Simulation summary

Ni3Ti in P63/mmc was studied in r2SCAN, where its G-modulus equals 94 GPa and its E equals 246 GPa.
Within r2SCAN, Sb2SiTi5 in I4/mcm is found to have a density ρ of 6.14 g/cm3, a ΔE vs. competing phases of -36 meV atom⁻¹, an atomisation energy per atom of 4.85 eV per atom and a Fermi-level density of states of 0.79 per eV per atom.
In the lab, FeS (hexagonal troilite, P-62c) shows a band gap of 0.04 eV. Within PBEsol+DMFT at 600 K, paramagnetic, FeS in P42/mnm (double counting: following, kelvin: 600) is found to have a DMFT band gap in the paramagnetic phase of 0.0 eV, a largest long-lived local moment along one axis in paramagnetic DMFT of 3.5 μ_B and a maximum instantaneous local moment along a single axis (DMFT) of 3.59 μ_B.
Within PBE, Cs2HgPt in Fm-3m is found to have a formation energy of 0.0 eV per atom.
CaGe2Pd3 in Imma was studied in r2SCAN, where its total magnetic moment per atom equals 0.0 μB/atom.
Within r2SCAN, Cu7O8 in Cmmm is found to have a formation energy of -0.7 eV per atom.
CuGe2LaMn in I-4m2 (double counting: fixed, kelvin: 600) was studied in PBEsol+DMFT at 600 K with a fixed double counting, where its magnetic-ion character at the poorer band edge in DMFT, set to 0 if gapless or if a wide band determines the gap equals 0.0 %.
CoH6Ti in R-3m was studied in r2SCAN, where its total magnetic moment per atom equals 0.1 μB/atom.
Rb2Ni(PO4)(OH) in Cc was studied in r2SCAN, where its density ρ equals 3.54 g/cm3, its ΔE vs. competing phases equals 59 meV atom⁻¹ and its atomisation energy per atom equals 4.52 eV per atom.
F6PbPd in R-3 was studied in r2SCAN, where its density ρ equals 6.85 g/cm3, its ΔE vs. competing phases equals -44 meV atom⁻¹ and its atomisation energy per atom equals 3.47 eV per atom.
Within r2SCAN, NaFeGeF7 in Imma is found to have a volume per atom of 14 Å^3/atom.
BiLi5Mn2P2 in I4/mmm was studied in r2SCAN+rVV10, where its formation energy equals -0.7 eV per atom.